First-principles data

Q: What does HSE06 give for CaSnO₃ (#140)?
A: The calculated band gap is 4.05 eV.
Experimentally, CaSnO3 (Pnma) has a band gap of 4.6 eV (powder, diffuse reflectance).

Q: What does r2SCAN give for Ni6SiSe2 (I4mm)?
A: The states at the Fermi level is 0.43 per eV per atom.